With PBEsol, we obtain for MnFe2CuGe2 (space group P3m1, trigonal) a formation energy of -0.06 eV atom⁻¹. Calculations on Li2Zn (space group I4/mmm, tetragonal) with PET-OMAD-S (machine-learned potential) yield a formation energy of -0.09 eV atom⁻¹. Calculations on TiIrSi4 (space group Amm2, orthorhombic) with r2SCAN yield a formation energy of -0.24 eV atom⁻¹. With TPSS, we obtain for InGa4AlSb6 (space group Cm, monoclinic) (remark: doubtful: it includes the strain energy of another functional's geometry) a formation energy of -0.11 eV atom⁻¹. With MACE-MPA-0 (machine-learned potential), we obtain for WMo5N6 (space group C2/m, monoclinic) a formation energy of -0.36 eV atom⁻¹. With PBE, we obtain for Cs2Pb2Cl3I3 (space group Pmm2) a formation energy of -1.34 eV atom⁻¹. Calculations on MoPt2-type VPt2 (space group Immm) with LDA yield a formation energy of -0.58 eV atom⁻¹. As measured, it has a formation enthalpy of -111.6 kJ/mol (direct synthesis calorimetry at 1473 K). Calculations on ordered Na3OCl0.5Br0.5 (space group P4/mmm, tetragonal) with r2SCAN (remark: doubtful: it includes the strain energy of another functional's geometry) yield a formation energy of -1.64 eV atom⁻¹. Calculations on RuNi3Ge2Si2 (space group Pm) with optB88-vdW (remark: doubtful: it includes the strain energy of another functional's geometry) yield a formation energy of -0.35 eV atom⁻¹. With LDA, we obtain for GaB3N2As2 (space group Pmm2, orthorhombic) a formation energy of 0.03 eV atom⁻¹. With MACE-MPA-0+D3(BJ) (machine-learned potential), we obtain for ordered Ba0.5Ca0.5HfO3 (space group P4/mmm, tetragonal) a formation energy of -3.55 eV atom⁻¹. With PBE+D3(BJ), we obtain for Hg3S2Se (space group P3m1, trigonal) (remark: doubtful: it includes the strain energy of another functional's geometry) a formation energy of -0.21 eV atom⁻¹. Calculations on GeIn2Sb2Te7 (space group P3m1, trigonal) with PET-MAD-S 1.6 (machine-learned potential) (remark: doubtful: it includes the strain energy of another functional's geometry) yield a formation energy of -0.23 eV atom⁻¹. With r2SCAN, we obtain for MgSiSb2O8 (space group Amm2, orthorhombic) a formation energy of -1.77 eV atom⁻¹. Calculations on NbTa2Si6 (space group C222, orthorhombic) with MACE-MPA-0 (machine-learned potential) yield a formation energy of -0.51 eV atom⁻¹. With PBEsol, we obtain for SrLa3As3S (space group P-6m2, hexagonal) a formation energy of -1.36 eV atom⁻¹. With PET-OMat-S (machine-learned potential), we obtain for CrPtPdNi (space group Cmmm) a formation energy of -0.01 eV atom⁻¹. Calculations on GaAlPSb (space group Cm) with PET-MAD-S 1.6 (machine-learned potential) yield a formation energy of -0.37 eV atom⁻¹. With PET-MAD-S 1.6 (machine-learned potential), we obtain for ordered Sc0.8In0.2N (space group R-3m, rhombohedral) a formation energy of -1.77 eV atom⁻¹. With rSCAN, we obtain for ordered TaMoS2.5Se1.5 (space group Pm, monoclinic) (remark: doubtful: it includes the strain energy of another functional's geometry) a formation energy of -0.97 eV atom⁻¹. Calculations on ordered PbZr0.5Ti0.5O3 (space group P4/mmm, tetragonal) with PBEsol yield a formation energy of -2.41 eV atom⁻¹. Calculations on ordered Sn0.25Si0.75O2 (space group P2/m, monoclinic) with rSCAN (remark: doubtful: it includes the strain energy of another functional's geometry) yield a formation energy of -2.57 eV atom⁻¹. Calculations on Hf2SiGeO8 (space group Pmmm) with rSCAN (remark: doubtful: it includes the strain energy of another functional's geometry) yield a formation energy of -2.95 eV atom⁻¹. Calculations on Ti2TaAlRu4 (space group P4/mmm, tetragonal) with PBE yield a formation energy of -0.73 eV atom⁻¹. With r2SCAN, we obtain for LaAgOTe (space group P3m1, trigonal) a formation energy of -1.69 eV atom⁻¹. Calculations on TaZr2SnSe3S5 (space group P3m1, trigonal) with PBE+D3(BJ) yield a formation energy of -0.98 eV atom⁻¹. Calculations on Sr2NbPbO6 (space group P4/mmm, tetragonal) with PBEsol yield a formation energy of -2.36 eV atom⁻¹. With AM05, we obtain for YGa2AlAs4 (space group Pm, monoclinic) (remark: doubtful: it includes the strain energy of another functional's geometry) a formation energy of -0.40 eV atom⁻¹. Calculations on V3Ga2N (space group P4132, cubic) with PBEsol yield a formation energy of -0.71 eV atom⁻¹. With PBEsol, we obtain for Sn2NbTiO6 (space group I4mm, tetragonal) a formation energy of -2.17 eV atom⁻¹. Calculations on ordered MoS1.5Se0.5 (space group Pm, monoclinic) with LDA (remark: doubtful: it includes the strain energy of another functional's geometry) yield a formation energy of -1.00 eV atom⁻¹. Calculations on SrGeS3 (space group R32, rhombohedral) with PBE yield a formation energy of -0.75 eV atom⁻¹.